{"formula": "tetragonal HfSrO3", "sg": "I4/mcm", "case": "-1.5% isotropic strain within the (110) plane", "xc": "LC-ωPBE", "calculated minimum direct band gap [eV]": 11.30, "experiment": "HfSrO3 (Pnma): band gap = 6.1 eV (film, spectroscopic ellipsometry)"}